{"compound": "Ag16Cd8Ge7SeS32", "space_group": "P1", "system": "spin polarization neglected", "method": "r²SCANh", "computed band gap Eg [eV]": 1.64}
{"compound": "Ni2BeSi", "space_group": "Fm-3m", "method": "r²SCAN, harmonic", "lowest Γ-point optical phonon frequency (r2SCAN, negative if imaginary) [cm-1]": 204, "frequency of the top phonon branch at Γ at the r2SCAN level, ignoring LO-TO splitting [cm-1]": 411, "lowest wavenumber of the cell-doubling phonons calculated with r2SCAN (negative if imaginary) [cm-1]": 109, "largest-magnitude imaginary frequency in the r2SCAN phonon spectrum (shown as negative, 0 if none) [cm-1]": 0, "r²SCAN maximum phonon frequency ω_max [cm-1]": 433, "r2SCAN phonon frequency averaged over all modes [cm-1]": 275}
{"compound": "LiBa2Mg2Al5N8", "space_group": "P-1", "method": "G0W0@r²SCAN", "computed G0W0 band gap [eV]": 4.03}
{"compound": "sodium ditungstate", "space_group": "Cmc21", "method": "r²SCAN", "high-frequency dielectric constant ε∞ (r2SCAN)": 4.30}
{"compound": "Cu12Sb3AsS16", "space_group": "Amm2", "system": "(010) surface plane", "method": "r²SCAN", "surface formation energy [J m-2]": 0.30}
{"compound": "ScTi4N6", "space_group": "Cmcm", "system": "(130) surface plane", "method": "r²SCAN", "surface formation energy [J m-2]": 1.57}
{"compound": "Na2Ge2O5", "space_group": "Pbca", "method": "r²SCAN", "bulk modulus B [GPa]": 42}
{"compound": "PrCuO2", "space_group": "P63/mmc", "method": "r²SCAN", "ΔEf [eV per atom]": -2.40}
{"compound": "CsRbAg2PdTe3", "space_group": "P21/m", "method": "r²SCAN", "calculated density [g cm⁻³]": 5.97, "E_hull (compound itself excluded from the hull) [meV atom⁻¹]": 90, "crystal binding energy relative to isolated atoms [eV per atom]": 2.87, "DOS at the Fermi level [per eV per atom]": 0.33}
{"compound": "gadolinium chromate(V)", "space_group": "I41/amd", "method": "r²SCAN", "bulk modulus B [GPa]": 131}
{"compound": "TaGeAs", "space_group": "C2/m", "method": "r²SCAN", "bulk modulus B [GPa]": 126}
{"compound": "BaPd7ClF15", "space_group": "R3", "method": "r²SCAN0", "calculated density [g cm⁻³]": 6.01, "E_hull (compound itself excluded from the hull) [meV atom⁻¹]": 50}
{"compound": "Cu2Sb-type MnFeAs", "system": "(001) surface plane, slab: large", "method": "RPBE", "adsorption energy of atomic carbon at the GGA-RPBE level [eV]": 3.70, "adsorption energy of atomic oxygen at the GGA-RPBE level [eV]": 1.05, "RPBE adsorption energy difference E_ads(C) − E_ads(O) [eV]": 2.64}
{"compound": "Mo2Sb2O11", "space_group": "R32", "method": "r²SCAN", "high-frequency dielectric constant ε∞ (r2SCAN)": 3.69}
{"compound": "VNi5Ge3", "space_group": "P63/mcm", "system": "(11-20) surface plane", "method": "r²SCAN", "surface formation energy [J m-2]": 1.78}
{"compound": "La3ThW6O24", "space_group": "P1", "system": "spin polarization neglected", "method": "HSE06", "ΔEf [eV per atom]": -2.68}
{"compound": "Ga5Al(BO3)6", "space_group": "P-3", "system": "(10-14) surface plane", "method": "r²SCAN", "surface formation energy [J m-2]": 0.90}
{"compound": "NdCrB4", "space_group": "Pbam", "method": "r²SCAN", "calculated density [g cm⁻³]": 6.29, "DOS at the Fermi level [per eV per atom]": 0.054}
{"compound": "U2BiSe", "space_group": "R-3m", "method": "r²SCAN", "V/N [A^3/atom]": 29.7}
{"compound": "AgInSnSe2S2", "space_group": "Imma", "method": "r²SCAN", "calculated density [g cm⁻³]": 5.51, "E_hull (compound itself excluded from the hull) [meV atom⁻¹]": 1, "crystal binding energy relative to isolated atoms [eV per atom]": 3.31}
{"compound": "BaAc2GeSe2", "space_group": "Pmmn", "system": "(001) surface plane", "method": "r²SCAN+rVV10", "surface formation energy [J m-2]": 0.65}
{"compound": "Mg8Cd3InTe12", "space_group": "P1", "method": "HSEsol", "net spin moment [Bohr magnetons per atom]": 0.00}
{"compound": "Sc4Ta2C5", "space_group": "P-3m1", "system": "O at infinite dilution", "method": "r²SCAN", "ΔH_sol(O on C site) [eV]": -8.66, "E_sol(O_C) at the solubility limit [eV]": -1.81, "O_C defect relaxation volume ΔV_rel [Å3]": -2.9}
{"compound": "Cu3Al5As2Se6", "space_group": "I-43m", "method": "r²SCAN+rVV10", "ΔEf [eV per atom]": -0.70}
{"compound": "SrCa2SnTe4", "space_group": "I4/mmm", "method": "r²SCAN", "elastic shear modulus [GPa]": 24, "elastic modulus (E) [GPa]": 60}
{"compound": "Ga8SbBr8Cl7", "space_group": "C2", "method": "rev-vdW-DF2", "computed minimum vertical gap between the valence and conduction bands [eV]": 0.90}
{"compound": "AlB2-type ThNi2", "method": "r²SCAN", "V/N [A^3/atom]": 18.1, "measured": "volume 17.34 Å³/atom (diffraction)"}
{"compound": "Mg2BN2Cl", "space_group": "P-6m2", "method": "r²SCAN+rVV10", "ΔEf [eV per atom]": -1.36}
{"compound": "PaCo", "space_group": "Cmcm", "method": "r²SCAN+rVV10", "calculated density [g cm⁻³]": 13.35, "E_hull (compound itself excluded from the hull) [meV atom⁻¹]": -3, "crystal binding energy relative to isolated atoms [eV per atom]": 6.12, "DOS at the Fermi level [per eV per atom]": 1.08}
{"compound": "Pb3BiIr4O14", "space_group": "Pmma", "method": "r²SCAN", "net spin moment [Bohr magnetons per atom]": 0.00}
{"compound": "CaSmAlTiO6", "space_group": "Pc", "system": "interstitial copper (Cu_i)", "method": "the study of a defect (r²SCAN, against HSE06's band edges)", "defect formation energy for a midgap Fermi level, minimized over the allowed atomic chemical potentials [eV]": 4.03, "interstitial incorporation energy of copper from its elemental phase, with the Fermi level at the centre of the band gap [eV]": 4.03}
{"compound": "KCu4Sn2", "space_group": "R-3m", "method": "r²SCAN+rVV10", "net spin moment [Bohr magnetons per atom]": 0.00}